Compound & Space group & Method & Volume per atom [Å³ per atom] & expt. \\
\hline
trigonal Te & P3121 & DFT (PBEsol) & 31.8 & volume 33.99 Å³/atom (diffraction) \\